Computed values

DFT (PBE) gives LiFeAs (#62) a largest atomic moment of 1.93 μB, a magnetisation of 0.00 T, a size of the spin polarisation at Fermi level of 0.0 % and a lead of parallel spins over the best other order of -73 meV per magnetic atom.

DFT (r2SCAN) predicts that MnNiSi (F-43m) has a largest atomic moment of 3.28 μB, a magnetisation of 0.91 T, a size of the spin polarisation at Fermi level of 21 % and a lead of parallel spins over the best other order of 145.3 meV per magnetic atom. In experiments on MnNiSi (Pnma), the saturation moment per atom is 0.8733 μB (saturation magnetization).

DFT (r2SCAN) gives KEuMn<sub>2</sub>O<sub>6</sub> (#123) a largest atomic moment of 6.11 μB, a magnetisation of 0.00 T and a lead of parallel spins over the best other order of -70 meV per magnetic atom.

DFT (PBE) predicts that Mn<sub>3</sub>Co<sub>3</sub>As<sub>2</sub>S (#189) has a largest atomic moment of 2.78 μB, a magnetisation of 0.90 T, a size of the spin polarisation at Fermi level of 54 % and a lead of parallel spins over the best other order of 61 meV per magnetic atom.

DFT (PBE) gives Sc<sub>2</sub>TiCo<sub>2</sub> (#139) a largest atomic moment of 0.70 μB, a magnetisation of 0.00 T, a size of the spin polarisation at Fermi level of 0.0 % and a lead of parallel spins over the best other order of -4 meV per magnetic atom.

DFT (r2SCAN) gives layered perovskite Sr2RuO4 (I4/mmm) (remark: the magnetic order is undecided) a largest atomic moment of 1.09 μB, a magnetisation of 0.24 T, a size of the spin polarisation at Fermi level of 99 % and a lead of parallel spins over the best other order of 2 meV per magnetic atom.

r²SCAN+U+rVV10 predicts that Cs<sub>2</sub>CuMnBr<sub>6</sub> (#36) has a largest atomic moment of 4.41 μB, a magnetisation of 0.15 T and a lead of parallel spins over the best other order of 3 meV per magnetic atom.

r²SCAN+rVV10 predicts that CrSbO<sub>4</sub> (#109) has a largest atomic moment of 2.37 μB, a magnetisation of 0.00 T and a lead of parallel spins over the best other order of -15 meV per magnetic atom.

DFT (r2SCAN) gives CaFeF5 (C2/c) a largest atomic moment of 3.98 μB, a magnetisation of 0.00 T and a lead of parallel spins over the best other order of -52 meV per magnetic atom.

r²SCAN+U gives CoFe<sub>2</sub>SiO<sub>6</sub> (#146) a largest atomic moment of 3.93 μB, a magnetisation of 0.86 T and a lead of parallel spins over the best other order of -58 meV per magnetic atom.

DFT (r2SCAN) gives RuTaO<sub>4</sub> (#65) (remark: the magnetic order is undecided) a largest atomic moment of 0.67 μB, a magnetisation of 0.18 T, a size of the spin polarisation at Fermi level of 80 % and a lead of parallel spins over the best other order of 1 meV per magnetic atom.

DFT (r2SCAN) predicts that VRh<sub>2</sub>Al<sub>2</sub> (#99) (remark: the magnetic order is undecided) has a largest atomic moment of 1.44 μB, a magnetisation of 0.00 T, a size of the spin polarisation at Fermi level of 0.0 % and a lead of parallel spins over the best other order of -1.2 meV per magnetic atom.